Compound  Symmetry  Method  Volume [Å^3/atom]  measured
columbite-(Mn) (MnNb$_2$O$_6$)  -  r2SCAN+U  11.8  volume 11.73 Å³/atom (diffraction)
Lu3 Mn5 O14  R-3m  r2SCAN+U  10.5  -
Hg1 O3 Pb1  R-3c  r2SCAN  14.1  -
Cs3 S1 Te3 V1  Pnma  r2SCAN+rVV10  41.5  -